Simulation summary

Compound & Symmetry & Theory & R2SCAN gap without the coupling [eV] & measured \\
\hline
K2HgSnS4 & No. 5 & r2SCAN & 2.18 & - \\
Cs2LiY(BH4)6 & Fm-3 & r2SCAN & 5.44 & - \\
NaHgAlCl6 & No. 5 & r2SCAN & 3.87 & - \\
Hg2BrCl & No. 107 & r2SCAN & 2.41 & - \\
Na2CeCdO4 & No. 10 & r2SCAN & 2.27 & - \\
Ba2InSbSe5 & No. 36 & r2SCAN & 1.14 & band gap = 1.92 eV (powder) \\
Ba2Lu(BO3)2Cl & No. 11 & r2SCAN & 4.78 & - \\
CsTlTeF6 & No. 143 & r2SCAN & 4.70 & - \\
C22H22O4 & No. 2 & r2SCAN & 2.22 & - \\
KCuTiSe2S & No. 11 & r2SCAN & 0.08 & - \\
YScSe3 & C2 & r2SCAN & 1.03 & - \\
C7H7ClN2S & P-1 & r2SCAN & 3.58 & - \\
InAl3Te4 & No. 186 & r2SCAN & 1.10 & - \\
MgRhF5 & No. 15 & r2SCAN & 1.75 & - \\
K3SnSb3 & No. 8 & r2SCAN & 0.06 & - \\
CsBaPSe4 & No. 11 & r2SCAN & 1.76 & - \\
LiTlS & P4/nmm & r2SCAN & 1.25 & - \\
SrThN2 & No. 194 & r2SCAN & 1.21 & - \\
K3TlS3 & No. 12 & r2SCAN & 2.27 & - \\
Ca2(CN2)I2 & C2/m & r2SCAN & 4.34 & - \\
C7H19Cl2N3OPtS & Cc & r2SCAN & 3.17 & - \\
NaAu2F7 & No. 15 & r2SCAN & 2.59 & - \\
SrCa3N2I2 & No. 156 & r2SCAN & 2.61 & - \\
Cu2InGaS4 & No. 82 & r2SCAN & 0.79 & - \\
Hg3SiSe2F6 & No. 164 & r2SCAN & 3.08 & - \\
BaHgP2O7 & No. 2 & r2SCAN & 2.83 & - \\
K2O2 (potassium peroxide) & No. 64 & r2SCAN & 2.95 & - \\
Ba2AgP2 & No. 12 & r2SCAN & 0.12 & - \\
Fr2Cu2HfSe4 & No. 21 & r2SCAN & 2.08 & - \\
LaBr2Cl & No. 11 & r2SCAN & 3.72 & - \\
Tl2HgZrCl6 & No. 146 & r2SCAN & 3.25 & - \\
KNa2Bi & No. 225 & r2SCAN & 0.63 & - \\